Within LDA, CoTeCl (No. 11) is found to have a conduction-band effective mass of 0.57 m0.
Within SCAN+rVV10, ZnMgSrSi2 (No. 131) (remark: doubtful: it includes the strain energy of another functional's geometry) is found to have an energy relative to the I-4m2 ordering of 12.70 meV atom⁻¹.
Within GGA-PBEsol, AgPdZrMg (No. 216) is found to have a computed VBM–CBM gap of 0.00 eV.
ZnIrSc2 (No. 225) was studied in WC, where its average DOS within approximately ±0.2 eV of the Fermi level equals 0.546 states/eV per atom and its ⟨vF⟩ equals 5.240 10⁵ m/s.
Within PET-OMat-S (machine-learned potential), ω-titanium (-0.5% uniaxial strain along [0001]) is found to have an E_strained − E_unstrained of 0.324 meV atom⁻¹ and a tension-positive uniaxial stress of -1.246 GPa.
FeSmGe (No. 129) was studied in GGA-PBEsol, where its atomic volume equals 18.7 A^3/atom.
CdPd3 (No. 221) was studied in r²SCAN, where its bulk modulus B equals 154 GPa.
Zr6MoWN12 (Cm) (+1% uniaxial strain along [010]) was studied in GGA-PBEsol (remark: doubtful), where its hole effective mass (harmonic mean over directions) equals 1.569 m0.
Within r²SCAN, CdI2-type palladium ditelluride (+0.75% shear strain between [0001] and [1-100]) is found to have a mean nearest-neighbour distance of 2.715 Å, a minimum first-shell distance around Te of 2.715 Å and a first-shell Te bond distance (max.) of 2.721 Å.
VW2Se4Te2 (No. 156) (-2% biaxial strain in the (0001) plane) was studied in rVV10, where its a equals 3.356 Å, its lattice constant c equals 21.00 Å, its density ρ equals 8.024 g/cm³, its mean nearest-neighbour distance equals 2.614 Å, its minimum first-shell distance around V equals 2.693 Å and its first-shell V bond distance (max.) equals 2.696 Å.
Fe (Fm-3m) (spins up-up-down-down) was studied in r²SCAN, where its computed VBM–CBM gap equals 0.00 eV. Measurements on Fe (Im-3m) find a band gap of 0 eV (a metal, no gap).
MnZn (P4/mmm) (spins parallel) was studied in GGA-PBEsol, where its a equals 2.691 Å, its lattice constant c equals 3.523 Å, its density ρ equals 7.832 g/cm³ and its mean nearest-neighbour distance equals 2.593 Å.
YMg4Sr3 (No. 123) was studied in WC, where its atomic volume equals 32.7 A^3/atom.
GaCsTe2 (No. 40) was studied in HSE (remark: doubtful: two programs disagree under PBEsol), where its atomic volume equals 48.4 A^3/atom. Experimentally, GaCsTe2 (C2/c) has a volume of 38.40 Å³/atom (diffraction).
MgNi2O5 (Cmcm) (spins ferromagnetic) was studied in r²SCAN, where its a equals 3.735 Å, its unit cell dimension b equals 10.52 Å, its lattice constant c equals 10.32 Å, its density ρ equals 3.632 g/cm³ and its mean nearest-neighbour distance equals 1.771 Å.
Within HISS, TaRhCu2Ni2 (Imm2) is found to have an average DOS within approximately ±0.2 eV of the Fermi level of 0.414 states/eV per atom.
Within r²SCAN, Ca6LiNa2N3Se3 (No. 12) (+1.5% biaxial strain in the (100) plane) is found to have an E_strained − E_unstrained of 3.559 meV atom⁻¹ and an average in-plane normal stress (+ tensile, − compressive) of 1.964 GPa.
Within r²SCAN, Zr5AlC6 (No. 12) is found to have an average DOS within approximately ±0.4 eV of the Fermi level of 0.326 states/eV per atom.
NiAgPd2In2 (P3m1) (on the lattice of NiAgCu2In2) was studied in PET-OMat-S (machine-learned potential), where its single-crystal elastic constant C11 equals 238.4 GPa, its single-crystal elastic constant C12 equals 139.2 GPa, its single-crystal elastic constant C13 equals 106.6 GPa, its single-crystal elastic constant C33 equals 272.5 GPa and its single-crystal elastic constant C44 equals 18.51 GPa.
Within GGA-PBEsol, Hf3Ti3Ni4Zn2 (I4/mmm) (I4/mmm order with 100% unlike pairs) is found to have a formation energy per atom of -0.31 eV atom⁻¹.
PtBaTeS6 (No. 149) was studied in GGA-PBEsol, where its atomic volume equals 25.8 A^3/atom.
C5H8N4O4 (No. 9) (at 4 GPa) was studied in rVV10, where its computed direct gap Eg,dir equals 2.919 eV.
LaPtPb2Si (I4mm) was studied in rev-vdW-DF2, where its single-crystal elastic constant C33 equals 84.85 GPa, its single-crystal elastic constant C44 equals 14.17 GPa, its Hill-averaged Poisson ratio equals 0.397, its longitudinal sound velocity vl (polycrystalline) equals 2.947 km s⁻¹, its shear sound speed (polycrystalline) equals 1.219 km s⁻¹ and its elastic-constant Debye temperature TD equals 139.5 K.
Ir8Te5S7 (No. 1) (-1.2% biaxial strain in the (001) plane) was studied in GGA-PBEsol, where its R(589 nm) equals 49.50 %, its real refractive index (589 nm) equals 4.291, its optical extinction coefficient at a wavelength of 589 nm equals 2.448, its real refractive index (193 nm) equals 1.841 and its optical extinction coefficient at a wavelength of 193 nm equals 2.109.